Compound  Symmetry  expt.  Method  Remark  Result
Y2CdTe4  Pnma, no. 62  -  r2SCAN+rVV10  -  theoretical Eg (direct) 1.33 eV
Nb6InSn  Pm-3, no. 200  -  DFT (PBE)  -  modulus of elasticity in shear 14 GPa; Young modulus 40 GPa
Cs4AgHgO4  C2/m  -  r2SCAN meta-GGA  -  atomic volume 28 Å3/atom
sulfuric acid  C2/c, no. 15  -  r2SCAN+D4  -  theoretical Eg 7.1 eV
KLiTe  P4/nmm  volume 30.12 Å³/atom (diffraction)  HSEsol  -  atomic volume 29 Å3/atom
LiPdCuAu  P4/nmm, no. 129  -  r2SCAN meta-GGA  -  formation energy -0.3 eV atom⁻¹
Sr3Pb2O7  Cmc21  -  r2SCAN meta-GGA  -  total magnetic moment per atom 0.0 μB/atom
Zn2HfSe4  Cccm  -  r2SCAN+rVV10  -  atomic volume 21 Å3/atom
NaB4CN3  Cmcm, no. 63  -  r2SCAN meta-GGA  -  total magnetic moment per atom 0.0 μB/atom
manganese monogermanide  P4/mmm, no. 123  MnGe (B20 cubic, P213): ordered moment 1.83 μB (for Mn, 10 K, neutron powder diffraction); MnGe (cubic B20 (FeSi type), P213): saturation moment per atom 1 μB (ceramic, high-field magnetisation)  r2SCAN meta-GGA  -  largest local moment 3.80 μB; magnetisation μ0M 0.00 T; magnitude of the spin polarization at the Fermi level 0.0 %; energy gain of the FM state over the most stable alternative spin configuration -146.7 meV per magnetic atom
Fe4Ni5Ge3  I-4m2  -  r2SCAN meta-GGA  -  atomic volume 12 Å3/atom
Si(BO3)Cl  P-1, no. 2  -  vdW-DF-cx  -  total magnetic moment per atom 0.0 μB/atom
MnPdGa4  P42/mmc, no. 131  -  r2SCAN meta-GGA  -  total magnetic moment per atom 0.0 μB/atom
tricopper silicide  Pm-3m, no. 221  -  r2SCAN meta-GGA  -  density 7.81 g cm⁻³; decomposition energy ΔEd (compound minus competing phases) 34 meV atom⁻¹; cohesive energy (E_coh) 4.13 eV atom⁻¹; total DOS at the Fermi energy 0.27 per eV per atom
KBCl4  I-42m  -  DFT (PBE)  -  atomic volume 30 Å3/atom
wurtz-stannite Li2CdSiS4  -  -  HSEsol  -  formation energy -1.1 eV atom⁻¹
magnesium thiogallate  P-3m1, no. 164  -  r2SCAN+rVV10  -  total magnetic moment per atom 0.0 μB/atom
AgLu2CuTe4  R3m  -  HSE06 hybrid DFT  -  theoretical Eg (direct) 2.04 eV; density 7.14 g cm⁻³; decomposition energy ΔEd (compound minus competing phases) 3 meV atom⁻¹
Eu2Mn2S3I2  P-3m1  -  DFT (PBE)  -  total magnetic moment per atom 0.4 μB/atom
MgAuAl  P-62m, no. 189  -  r2SCAN meta-GGA  -  atomic volume 18 Å3/atom
Ca2CeScO5  Cmcm, no. 63  -  r2SCAN+U  -  density 4.67 g cm⁻³; decomposition energy ΔEd (compound minus competing phases) 44 meV atom⁻¹
Rh3Be4  R-3, no. 148  -  r2SCAN meta-GGA  -  formation energy -0.6 eV atom⁻¹
Ba2TaMoO6  Fm-3m  -  PBE+U  without LO-TO splitting  highest phonon wavenumber at q = 0 (without LO–TO splitting) 782 cm^-1
lithium cobalt oxide  I-42d, no. 122  LiCoO2 (R-3m): formation enthalpy -679.6 kJ/mol, or -1.761 eV/atom (powder, 300 K)  r2SCAN meta-GGA  -  formation energy -1.6 eV atom⁻¹